First-principles data

Mg3Pt3Ge (space group R-3m) by DFT-r2SCAN => density of states within about 0.2 eV of the Fermi level 0.383 states/eV per atom
orthorhombic CuIrMg2N2 (space group Pmmm) by WC => density of states within about 0.2 eV of the Fermi level 0.285 states/eV per atom
rhombohedral ordered Ge0.8Sn0.2 (space group R3m) by MN15-L (remark: doubtful: the run may have ended in a false, metastable or unconverged electronic or spin state) => density of states within about 0.2 eV of the Fermi level 0.275 states/eV per atom
monoclinic CMo3NTa (space group Cm) by HSEsol+SOC => density of states within about 0.2 eV of the Fermi level 0.401 states/eV per atom
Zr2AgAl (space group P4/mmm), +0.5% uniaxial strain along [110] by DFT-PBEsol (remark: doubtful: the average over energy may be far from the value at the Fermi level itself, and can even change the other way) => density of states within about 0.2 eV of the Fermi level 0.790 states/eV per atom
orthorhombic Mo2Si4TiW (space group Pmm2) by BEEF-vdW => density of states within about 0.2 eV of the Fermi level 0.483 states/eV per atom
monoclinic ordered Hf0.5Ti0.25Zr0.25N (space group P2/m), on the lattice of Hf2TiNbN4 by r²SCAN+SOC => density of states within about 0.2 eV of the Fermi level 0.340 states/eV per atom
tetragonal BaGa2In2 (space group I4/mmm), +2.4% biaxial strain in the (110) plane by DFT-r2SCAN => density of states within about 0.2 eV of the Fermi level 0.246 states/eV per atom, energy relative to the unstrained cell 8.432 meV/atom, mean in-plane stress, positive in tension 2.054 GPa
Cu3AsSe4 (space group I-42m), +4.5% shear strain between [110] and [001] by DFT-r2SCAN => density of states within about 0.2 eV of the Fermi level 0.275 states/eV per atom, energy relative to the unstrained cell 4.824 meV/atom, shear stress 1.587 GPa
trigonal Al2C2MoNb3 (space group P3m1) by DFT-HSE06 => density of states within about 0.2 eV of the Fermi level 0.308 states/eV per atom
L12 GeMn3 (space group Pm-3m), +2% biaxial strain in the (001) plane by mBEEF (remark: doubtful: the cell isn't fully relaxed) => density of states within about 0.2 eV of the Fermi level 0.633 states/eV per atom, mean Fermi velocity 1.935 10⁵ m/s, spin polarisation near the Fermi level -67.99 %, largest spin moment on one atom 2.742 μB, energy relative to the unstrained cell -2.762 meV/atom, mean in-plane stress, positive in tension 0.872 GPa [expt.: unstrained GeMn3 (Pm-3m): ordered moment 0.87 μB (powder, for Mn, saturation magnetisation per Mn)]
rhombohedral Pt3SiY2 (space group R-3m), on the lattice of Y2Rh3Si by DFT-r2SCAN => density of states within about 0.2 eV of the Fermi level 0.399 states/eV per atom, Drude plasma energy (mean over directions) 4.931 eV, Drude plasma energy (in the basal plane) 3.879 eV, Drude plasma energy (along c) 6.546 eV, resistivity times mean free path, ρλ (mean over directions) 13.64 10⁻¹⁶ Ω m², resistivity times mean free path, ρλ (in the basal plane) 19.49 10⁻¹⁶ Ω m²
V2IrC (space group R3m), +1% uniaxial strain along [11-20], other dimensions held by r²SCAN+SOC => density of states within about 0.2 eV of the Fermi level 0.499 states/eV per atom, mean Fermi velocity 3.118 10⁵ m/s
tetragonal ordered Ba0.5Ca1.5Zn (space group P4mm) by BLYP => density of states within about 0.2 eV of the Fermi level 0.781 states/eV per atom, shear modulus (Hill average) 14.26 GPa, Young's modulus (Hill average) 36.44 GPa, elastic constant C11 50.55 GPa, elastic constant C12 14.88 GPa, elastic constant C13 19.33 GPa
cubic CrNi4Pd (space group F-43m) by DFT-r2SCAN (remark: not the ground state) => density of states within about 0.2 eV of the Fermi level 1.724 states/eV per atom, spin polarisation near the Fermi level -4.54 %, largest spin moment on one atom 3.423 μB
Ca2Au2PSb (space group P3m1), at 3 GPa by DFT-HSE06 => density of states within about 0.2 eV of the Fermi level 0.037 states/eV per atom
tetragonal AgAlCu2 (space group P4mm) by SG4 => density of states within about 0.2 eV of the Fermi level 0.266 states/eV per atom, mean Fermi velocity 10.97 10⁵ m/s, Drude plasma energy (mean over directions) 8.143 eV, Drude plasma energy (in the basal plane) 8.180 eV, Drude plasma energy (along c) 8.068 eV, resistivity times mean free path, ρλ (mean over directions) 8.316 10⁻¹⁶ Ω m²
cubic GaMn2Ti (space group Fm-3m), +2.4% biaxial strain in the (001) plane by DFT (LDA) => density of states within about 0.2 eV of the Fermi level 0.620 states/eV per atom, mean Fermi velocity 1.922 10⁵ m/s, spin polarisation near the Fermi level -79.11 %, largest spin moment on one atom 1.618 μB, energy relative to the unstrained cell 11.27 meV/atom, mean in-plane stress, positive in tension 6.547 GPa
SrIr3Ga2 (space group P6/mmm) by AM05 (remark: doubtful) => density of states within about 0.2 eV of the Fermi level 0.515 states/eV per atom
monoclinic IrMo4Nb2Pt (space group Pm) by DFT (LDA) => density of states within about 0.2 eV of the Fermi level 1.156 states/eV per atom
orthorhombic ScSrZn4 (space group Pmmm) by DFT-r2SCAN => density of states within about 0.2 eV of the Fermi level 0.560 states/eV per atom, shear modulus (Hill average) 30.25 GPa, Young's modulus (Hill average) 76.06 GPa, Poisson's ratio (Hill average) 0.257, longitudinal speed of sound in a polycrystal 4.144 km/s, transverse speed of sound in a polycrystal 2.370 km/s
tetragonal AlO4Sr2 (space group I4/mmm) by v2-sregTM (remark: doubtful: the average over energy may be far from the value at the Fermi level itself, and can even change the other way) => density of states within about 0.2 eV of the Fermi level 1.029 states/eV per atom
tetragonal Ga2La3 (space group I4/mmm) by DFT-HSE06 => density of states within about 0.2 eV of the Fermi level 0.950 states/eV per atom
tetragonal CaNiP2Pd (space group I-4m2), +2.4% uniaxial strain along [001] by rSCAN => density of states within about 0.2 eV of the Fermi level 0.449 states/eV per atom